DFT results

| crystal | space group | case | method | remark | result | experimental value |
|---|---|---|---|---|---|---|
| tetragonal Ba2TiSnO6 | P4/mmm, tetragonal | - | LDA | - | computed lowest direct bandgap 2.084 eV | - |
| monoclinic GeSi3 | P2/m, monoclinic | - | optB88-vdW | - | computed bandgap 0.50 eV | - |
| tetragonal SrFeCO2 | P4/mmm, tetragonal | - | PBEsol | doubtful: it includes the strain energy of another functional's geometry | ΔHf -0.97 eV/atom | - |
| monoclinic Na2H2SbCl | Pm, monoclinic | - | PBE0@PBE | - | computed bandgap 1.86 eV | - |
| monoclinic Nd2Ru3Fe3Si4 | P2/m, monoclinic | - | PET-OMat-S (machine-learned potential) | - | bulk elastic modulus 143 GPa | - |
| triclinic Mg4ZrSnSi2N8 | P1, triclinic | in the Mg4SnGeSi2N8 lattice | PBE | - | mean nearest-neighbour (NN) spacing 1.890 angstrom; average distance from the Zr site to its 4 nearest neighbors 2.052 angstrom | - |
| Au6SbAsO8 | P23 | - | LDA | - | DOS within ~0.4 eV of EF 0.456 states/eV per atom | - |
| rhombohedral MgCr4S8 | R3m, rhombohedral | - | PBE | - | ΔHf -0.72 eV/atom | - |
| tetragonal HfZrTi2O8 | I-4, tetragonal | under biaxial strain of +2.4% in the (001) plane | HSE06 | - | computed lowest direct bandgap 4.721 eV | - |
| orthorhombic Ta3ZrC4 | Cmmm, orthorhombic | - | MS2 | - | DOS within ~0.2 eV of EF 0.295 states/eV per atom | - |
| IrPtSi2 | Pmc21 | - | PET-OMat-S (machine-learned potential) | without LO-TO splitting | highest-frequency Γ mode without LO–TO splitting 424 1/cm | - |
| monoclinic RuCo4Cu | C2/m, monoclinic | under uniaxial strain of +2.4% in the [100] direction, other dimensions fixed | PBE | - | DOS within ~0.2 eV of EF 1.295 states/eV per atom; electron spin polarization in an energy window around EF -36.82 %; largest single-site spin moment (m_max) 1.587 Bohr magnetons; σ (uniaxial, tension positive) 7.742 GPa | - |
| rock salt GeSe | Fm-3m, cubic | - | SevenNet-l3i5 (machine-learned potential) | - | mean atomic volume 23.0 A^3/atom | GeSe (Pnma): volume 22.91 Å³/atom (diffraction) |
| WReSe3Te | - | sheet | LDA | - | DOS within ~0.2 eV of EF 0.437 states/eV per atom | - |
| orthorhombic CaSn | Cmcm, orthorhombic | uniaxial [001] strain of +1% | PBE | - | mean atomic volume 30.8 A^3/atom | - |
| triclinic AgAlPt2F12 | P-1, triclinic | - | PBEsol | - | mean atomic volume 13.3 A^3/atom | - |